Calculations on Mn₆Ge₂P [P-62m] with DFT-LDA (remark: doubtful: it includes the strain energy of another functional's geometry) yield an energy of formation of -0.07 eV per atom. With r2SCAN+SOC, we obtain for a neutral Ge-on-As antisite defect in La₂Ni₂GeAs [P-6m2] (24-atom host supercell) a density of states within about 0.4 eV of the Fermi level of 0.730 states/eV per atom. Calculations on Na₄MoN₂S₂ [P-1] with PET-MAD-S 1.6 (machine-learned potential) yield a shear modulus (Hill average) of 14.46 GPa, a Young's modulus (Hill average) of 37.49 GPa, a highest zone-centre vibration of the computed cell of 951.4 cm⁻¹, a Poisson's ratio (Hill average) of 0.296, a longitudinal speed of sound in a polycrystal of 4.429 km/s and a transverse speed of sound in a polycrystal of 2.384 km/s. With HSE06+D3(BJ), we obtain for VSn2TaSe8 [P2/m] a calculated band gap of 0.00 eV. With DFT (PBEsol), we obtain for the Fe-Co compound Fe₆Co [R-3] a net moment of 2.20 μB per atom. With r2SCAN meta-GGA, we obtain for As incorporated on the Mg sublattice in akimotoite (MgSiO₃) [R-3] (site fraction 1/8) a lattice constant a of 4.741 Å, a lattice constant c of 13.99 Å, a mean distance from the doped site to its 6 nearest neighbours of 2.245 Å and a change in volume per atom of 3.579 %. With DFT (PBEsol), we obtain for Br incorporated on the Se sublattice in Sc₅CSe₄ [I4/m] (site fraction 1/12) a density of states within about 0.4 eV of the Fermi level of 0.482 states/eV per atom. With GAM, we obtain for a (001) slab of Ag-Zn-Ga compound Ag₂Zn₃Ga₂ [C2/m] (t_film = 6.5 Å) a work function of 4.37 eV. Calculations on a (110) slab of Ti-Mn-Fe compound Ti₂MnFe [Fm-3m] (t_film = 8.3 Å) with DFT-LDA (remark: doubtful: it includes the strain energy of another functional's geometry) yield a surface energy of 3.34 J/m². With SG4, we obtain for Ti₂NAs [R3m] a density of states within about 0.4 eV of the Fermi level of 0.295 states/eV per atom. With rSCAN, we obtain for LiCuAg2Cl4 [I-42m] a mean electron mass of 0.37 electron masses. With r2SCAN+D3(BJ), we obtain for a free-standing 2D crystal of BiSbS₂I₂ [Pmn2₁] (2-layer slab) an ionization potential of 5.88 eV. With r2SCAN+D3(BJ)-ATM, we obtain for Ra substituting for K (site 2 of 2) in K2NaSbCl6 [R3] (1 in 8) a net spin moment of the cell of 1 μB and a largest spin moment on one atom of 0.132 μB. Calculations on the Rh-Pt-Ag compound RhPtAg [P2/m] with BEEF-vdW yield a volume of 16.0 Å³ per atom. Calculations on Si incorporated on the Al sublattice in Ti-Au-Al compound TiAuAl [I4mm] (site fraction 1/9) with PET-OMAD-S (machine-learned potential) yield a substitution energy of 0.20 eV. Calculations on a (100) film of TaWMo (about 13 Å thick) with r2SCAN meta-GGA yield a density of states within about 0.2 eV of the Fermi level of 0.749 states/eV per atom. Calculations on the strontium magnesium aluminum silicide SrMgAlSi₃ [P3m1] with HSE06 hybrid DFT yield a density of states within about 0.4 eV of the Fermi level of 0.293 states/eV per atom. Calculations on the potassium chromium sulfide KCr₃S₅ [C2/m] with PBEsol+DMFT (remark: not the ground state) yield a largest lasting moment of a d shell in the paramagnet of 3.103 μB and a largest instantaneous moment of a d shell of 3.315 μB. With PET-OMat-S (machine-learned potential), we obtain for the Ba-Sr-Au-Ga compound BaSrAu₆Ga₄ [P6/mmm] an elastic constant C44 of 18.74 GPa, a highest zone-centre vibration of the computed cell of 194.9 cm⁻¹, an energy of mixing from SrAu3Ga2 and BaAu3Ga2 in the P6/mmm structure of 2.146 meV/atom, a Poisson's ratio (Hill average) of 0.369, a longitudinal speed of sound in a polycrystal of 2.972 km/s and a transverse speed of sound in a polycrystal of 1.355 km/s. With HSE06 hybrid DFT, we obtain for Cr incorporated on the Si sublattice in ZrSiO₄ [I4₁/amd] (site fraction 1/8) a calculated widest gap near the Fermi level of 3.695 eV, a calculated gap between filled and empty levels of 3.695 eV, a net spin moment of the cell of 2 μB and a largest spin moment on one atom of 1.600 μB. Experimentally, undoped ZrSiO4 (I41/amd) has a band gap of 7.1 eV (estimate from synchrotron-excited luminescence spectra). With r2SCAN meta-GGA, we obtain for a MnP-type RhSb(001) slab (t_film = 9.5 Å) a mean distance to the nearest neighbour of 2.595 Å, a distance between the film's outermost nuclei of 8.608 Å and a shortest distance between two atoms of 2.559 Å. Calculations on a neutral missing In atom in In₂TeSe [R-3m] (28-site supercell, all Δμ = 0 relative to the elemental phases) with HSE06 hybrid DFT (remark: doubtful: it includes the strain energy of another functional's geometry) yield a defect formation energy of -0.04 eV. Calculations on Sc₈AsP₅S₂ [Immm] with PET-OMAD-S (machine-learned potential) yield an energy of formation of -1.70 eV per atom. Calculations on a neutral Rh-on-Se antisite defect in sodium rhodium selenide NaRhSe₂ [R-3m] (28-site supercell, all Δμ = 0 relative to the elemental phases) with r2SCAN meta-GGA yield a defect formation energy of 3.41 eV. Calculations on a (10-10) slab of zirconium iron aluminum silicide Zr₃FeAl₃Si₂ [P-62m] (t_film = 11.4 Å) with r2SCAN+rVV10 yield a work function of 3.66 eV. With r2SCAN+D3(BJ), we obtain for a free-standing 2D crystal of SnSSe [P6₃mc] (4-layer slab) a cleavage energy of 0.31 J/m². With r2SCAN+SOC, we obtain for a (100) slab of iridium palladium silicide Ir₂PdSi₂ [P4/mbm] (t_film = 14.0 Å) a density of states within about 0.2 eV of the Fermi level of 0.408 states/eV per atom. With r2SCAN meta-GGA, we obtain for a GaGe₂Sb(110) slab [I-42d] (t_film = 4.2 Å) a surface energy of 0.74 J/m². With HSE06 hybrid DFT, we obtain for a neutral Sn vacancy in Hf5C3Sn2 [C2/m] (30-atom cell, from the pure elements) (remark: doubtful: it includes the strain energy of another functional's geometry) a defect formation energy of 2.72 eV. With r2SCAN meta-GGA, we obtain for a (100) slab of Ir-In compound IrIn₅ [I4/mcm] (t_film = 3.5 Å) a density of states within about 0.2 eV of the Fermi level of 0.385 states/eV per atom. Calculations on Ti incorporated on the Zr sublattice in Sc-Zr-Ga compound ScZrGa₄ [F-43m] (site fraction 1/4) with r2SCAN+D3(BJ) yield a substitution energy of 0.73 eV. Calculations on a neutral As vacancy in AsP [P3m1] (36-atom cell) with r2SCAN+D3(BJ) yield a density of states within about 0.4 eV of the Fermi level of 0.196 states/eV per atom.